Computed values

DFT-PBEsol gives Hf2PdN (R-3m) a softest optical mode frequency at q = 0 (negative if unstable) of 86.15 cm⁻¹, a ρ_ph(300 K) in the ab plane of 25.61 micro-ohm cm, a phonon-induced electrical resistivity in the c direction at 300 K of 66.77 micro-ohm cm, an electron-phonon mass enhancement parameter λ of 0.526 and an electron MFP at 300 K of 4.130 nm. SevenNet-0 (machine-learned potential) predicts that orthorhombic GaPt2CaSr (Imm2) (ε_biax = -1.5% in the (010) plane) has a softest optical mode frequency at q = 0 (negative if unstable) of 57.37 cm⁻¹. DFT-r2SCAN gives triclinic Ga2ZnSTe2Se (P1) (ε_biax = -1.6% in the (100) plane) a softest optical mode frequency at q = 0 (negative if unstable) of 67.45 cm⁻¹, a one-third of the trace of the high-frequency dielectric tensor of 7.656 and a long-wavelength index of refraction (isotropic average) of 2.767. PET-OMat-S (machine-learned potential) predicts that orthorhombic IrTi2Ge5 (C222) has a softest optical mode frequency at q = 0 (negative if unstable) of 34.24 cm⁻¹. DFT-PBEsol gives monoclinic In3SeS (P2/m) a softest optical mode frequency at q = 0 (negative if unstable) of 43.07 cm⁻¹. DFT-r2SCAN gives tetragonal PtV (P4/mmm) (+4.5% (100) biaxial strain, out-of-plane dimension fixed) a softest optical mode frequency at q = 0 (negative if unstable) of 122.5 cm⁻¹. PET-OMAD-S (machine-learned potential) predicts that tetragonal InAlLi2Se4 (I-4) has a softest optical mode frequency at q = 0 (negative if unstable) of 63.99 cm⁻¹. DFT-PBEsol gives rhombohedral thorium nitride fluoride (R-3m) (ε_biax = +0.75% in the (0001) plane) a softest optical mode frequency at q = 0 (negative if unstable) of 99.35 cm⁻¹. HSEsol predicts that orthorhombic Ni2ZnCa2 (Immm) (ε_biax = -0.8% in the (100) plane) has a softest optical mode frequency at q = 0 (negative if unstable) of 113.2 cm⁻¹. Experimentally, unstrained ZnSnP2 (I-42d) has a thermal conductivity of 4.2 W/(m K) (polycrystal, 300 K, flash thermal diffusivity). DFT-PBEsol predicts that chalcopyrite-type zinc tin phosphide (ε_biax = +1% in the (001) plane) has a softest optical mode frequency at q = 0 (negative if unstable) of 80.27 cm⁻¹, a directionally averaged lattice thermal conductivity κ_L at 300 K of 36.85 W/(m·K), a lattice thermal conductivity κ_⊥ (normal to c) at 300 K of 36.05 W/(m·K), a c-axis κ_lat at 300 K of 38.45 W/(m·K) and an average lattice thermal conductivity of the isotopically pure crystal at 300 K of 42.18 W/(m·K). DFT-r2SCAN gives tetragonal Zr2N (I4_1/amd) (ε_biax = +1.5% in the (001) plane) a softest optical mode frequency at q = 0 (negative if unstable) of 159.4 cm⁻¹. DFT-r2SCAN gives rhombohedral mercury(II) hexafluorosilicate (R-3) (in the HgGeF6 lattice) a softest optical mode frequency at q = 0 (negative if unstable) of 96.66 cm⁻¹. DFT-PBEsol gives tetragonal CdZnAgTi (P4mm) a softest optical mode frequency at q = 0 (negative if unstable) of 85.84 cm⁻¹, a ρ_ph(300 K) in the ab plane of 14.78 micro-ohm cm, a phonon-induced electrical resistivity in the c direction at 300 K of 26.90 micro-ohm cm, an electron-phonon mass enhancement parameter λ of 0.314 and an electron MFP at 300 K of 7.057 nm. DFT-PBEsol predicts that Nb5Ir (Cmmm) has a softest optical mode frequency at q = 0 (negative if unstable) of 108.5 cm⁻¹. vdW-DF2 predicts that In4P2AsSb (P3m1) (-3% biaxial strain in the (0001) plane) has a softest optical mode frequency at q = 0 (negative if unstable) of 23.96 cm⁻¹. DFT-PBEsol predicts that monoclinic ordered In2S0.5Se2.5 (C2/m) has a softest optical mode frequency at q = 0 (negative if unstable) of -57.10 cm⁻¹. DFT-HSE06 predicts that β-molybdenum digermanide (I4/mmm) (sheared by +4.5% between the [001] and [100] axes) has a softest optical mode frequency at q = 0 (negative if unstable) of 175.3 cm⁻¹. rVV10 gives trigonal Pt2TaS3Se3 (P3m1) (under uniaxial strain of -1.6% in the [1-100] direction) a softest optical mode frequency at q = 0 (negative if unstable) of 21.79 cm⁻¹. DFT-r2SCAN gives Sc3InN4 (Pm-3m) (at 6 GPa) a softest optical mode frequency at q = 0 (negative if unstable) of 169.7 cm⁻¹, a directionally averaged lattice thermal conductivity κ_L at 300 K of 26.04 W/(m·K) and an average lattice thermal conductivity of the isotopically pure crystal at 300 K of 26.07 W/(m·K). DFT-r2SCAN predicts that monoclinic Ti3ZrHf2N6 (C2/m) has a softest optical mode frequency at q = 0 (negative if unstable) of 78.32 cm⁻¹. HSEsol predicts that orthorhombic GaZnTiMg (Pmmm) has a softest optical mode frequency at q = 0 (negative if unstable) of 136.0 cm⁻¹. DFT-r2SCAN gives orthorhombic IrAgNiCo (Pmm2) (under uniaxial strain of -0.5% in the [010] direction) a softest optical mode frequency at q = 0 (negative if unstable) of 85.60 cm⁻¹. PET-OMat-S (machine-learned potential) predicts that hexagonal Pt2B (P6_3/mmc) (ε_biax = +2.25% in the (0001) plane) has a softest optical mode frequency at q = 0 (negative if unstable) of 27.47 cm⁻¹. DFT-r2SCAN predicts that GaAl3N3As (Cm) has a softest optical mode frequency at q = 0 (negative if unstable) of 112.8 cm⁻¹. MACE-MPA-0 (machine-learned potential) predicts that rhombohedral TaLaBa2O6 (R-3) (uniaxial strain ∥ [1-100]: +2.4%, transverse dimensions constant) has a softest optical mode frequency at q = 0 (negative if unstable) of 43.95 cm⁻¹. DFT-PBEsol predicts that zincblende cupric oxide (under uniaxial strain of -1.2% in the [110] direction) has a softest optical mode frequency at q = 0 (negative if unstable) of 324.9 cm⁻¹. DFT-HSE06 gives monoclinic Y2ZnF8 (C2/m) a softest optical mode frequency at q = 0 (negative if unstable) of 100.4 cm⁻¹. DFT-PBEsol gives ScTiCu4In2 (P4/mmm) a softest optical mode frequency at q = 0 (negative if unstable) of 49.06 cm⁻¹, a ρ_ph(300 K) in the ab plane of 15.39 micro-ohm cm, a phonon-induced electrical resistivity in the c direction at 300 K of 15.04 micro-ohm cm, an electron-phonon mass enhancement parameter λ of 0.192 and an electron MFP at 300 K of 11.95 nm. r2SCAN+D3(BJ) predicts that orthorhombic MgCa3O4 (Cmmm) (under uniaxial strain of -0.8% in the [001] direction) has a softest optical mode frequency at q = 0 (negative if unstable) of 155.8 cm⁻¹, a one-third of the trace of the high-frequency dielectric tensor of 3.481 and a long-wavelength index of refraction (isotropic average) of 1.866. DFT-r2SCAN gives monoclinic Al2InNSb2 (Cm) (in the InGa2NSb2 lattice) a softest optical mode frequency at q = 0 (negative if unstable) of 26.05 cm⁻¹. MACE-MPA-0 (machine-learned potential) gives rhombohedral LaK2RbCl6 (R3) a softest optical mode frequency at q = 0 (negative if unstable) of 46.52 cm⁻¹. rVV10 predicts that cinnabar (HgS) (P3221) has a softest optical mode frequency at q = 0 (negative if unstable) of 35.16 cm⁻¹.